Simulation summary

[DFT-PBEsol] trigonal CdSb₂ in #164: bulk modulus B0 = 51 GPa
[DFT-PBEsol] IrRhAl4, (010) film, about 7 Å thick (on the ordered crystal's own axes), with Pt for the outermost Al: average distance from each atom to its closest neighbor = 2.492 Å, thickness between the outermost atoms = 5.262 Å, distance from a substituent to the closest unsubstituted atom of the slab = 2.462 Å
[PET-OMat-S (machine-learned potential)] Y6GaSb2 in P-62m: Voigt–Reuss–Hill shear modulus = 31.49 GPa, Young's modulus (Voigt–Reuss–Hill average) = 80.22 GPa, second-order elastic constant C11 = 96.12 GPa, second-order elastic constant C12 = 44.45 GPa, second-order elastic constant C13 = 41.52 GPa, second-order elastic constant C33 = 85.56 GPa
[r2SCAN+D3(BJ)-ATM] rhombohedral In₆GaAlP₈ in #160, neutral vacancy on the P sublattice (V_P) (site 4 of 8), 48-atom host supercell (remark: doubtful: the moment doesn't fit the electron count, so bands are partly filled on this k-mesh): M_tot per cell = 0.884 Bohr magnetons, maximum local spin moment = 0.118 Bohr magnetons
[DFT (LDA)] (100) tetragonal Y₂ScIn₂ surface in #127, 15.6 Å thick film: computed Eg = 0.00 eV
[DFT-PBEsol] monoclinic Rb₈Pt₂AsP₃ in #8: computed Eg = 0.00 eV
[HISS] (100) orthorhombic Y₂GaSi₂ surface in #71, 8.0 Å thick film: DOS within ~0.2 eV of EF = 0.349 states/eV per atom
[DFT (LDA)] tetragonal MnTe₄ in #124 (remark: not the ground state): DOS within ~0.4 eV of EF = 0.611 states/eV per atom, spin polarization ratio near the Fermi energy = 46.02 %, maximum local spin moment = 3.543 Bohr magnetons
[PBEsol+DMFT] orthorhombic RhCo₂Ni₃Al₆ in #38, Ga on the Co site (Ga_Co) (site 2 of 2), 1 in every 4 substituted: largest screened d-shell local moment in the paramagnetic phase = 0.405 Bohr magnetons, instantaneous d-shell moment (maximum over sites) = 1.389 Bohr magnetons
[DFT-PBEsol] tetragonal Rb₂MoCl₄Br₂ in #139: computed Eg = 0.00 eV
[DFT-PBEsol] FeSi-type RuSi, Br on the Si site (Br_Si), 1 in every 16 substituted: ΔE_sub = 4.68 eV
[DFT-PBEsol] 6H-perovskite Ba₃CaRu₂O₉ (remark: not the ground state): unit-cell edge length a = 5.855 Å, c lattice constant = 14.27 Å; vs observed: a = 5.9, c = 14.57 Å (diffraction)
[DFT-HSE06] MgIn2Ga2 in P4/mbm: computed Eg = 0.00 eV
[DFT-r2SCAN] Hf5C4N in I4/m, (001) surface, 6.9 Å film: DOS within ~0.2 eV of EF = 0.164 states/eV per atom
[DFT-r2SCAN] (101̄0) trigonal Ni₂AgIn surface in #164, 10.2 Å thick film: DOS within ~0.2 eV of EF = 0.641 states/eV per atom
[DFT-HSE06] hexagonal SrCuAs in #194, Pd on the Cu site (Pd_Cu), 1 in every 8 substituted (remark: doubtful: it includes the strain energy of another functional's geometry): ΔE_sub = -0.55 eV
[HSE06+D3(BJ)] rhombohedral WS₂, two-dimensional structure, 1-layer: computed Eg^dir = 2.327 eV; vs observed: bulk WS2 (3R, R3m): smallest direct gap 2.06 eV (77 K, A exciton transition energy, exciton binding not added)
[DFT-HSE06] Co, (0001) thin film, ≈10-Å-thick layer: DOS within ~0.2 eV of EF = 0.284 states/eV per atom, spin polarization ratio near the Fermi energy = -32.11 %, maximum local spin moment = 2.052 Bohr magnetons
[DFT-r2SCAN] monoclinic BiBO₃ in #14, P on the O site (P_O) (site 1 of 3), 1 in every 24 substituted: ΔE_sub = 6.01 eV
[DFT-PBEsol] Y2Co2Ga in Cmmm: polycrystalline P-wave velocity = 4.661 km s⁻¹, polycrystalline shear wave velocity = 2.466 km s⁻¹, elastic Debye temperature θD = 311.5 K
[DFT-r2SCAN] (112̄0) hexagonal MoN₂ surface in #187, 8.7 Å thick film: E_vac − EF = 3.21 eV
[DFT-PBEsol] Cr3Ir in Pm-3n, Zn substituting for Ir, 1 in 8: DOS within ~0.4 eV of EF = 1.260 states/eV per atom
[DFT-r2SCAN] monoclinic In₄Ga₃Sb₇ in #8: unit-cell edge length a = 7.816 Å, b lattice parameter = 4.506 Å, c lattice constant = 25.99 Å
[DFT-r2SCAN] monoclinic BaSrCuSi₂O₇ in #4: polycrystalline shear wave velocity = 3.201 km s⁻¹, elastic Debye temperature θD = 436.0 K